La4B4Br5 (C2/m): calculated and measured properties

Volume. Calculations give 25.5 Å³/atom with r2SCAN+rVV10. Experiment gives 25.61 Å³/atom (diffraction).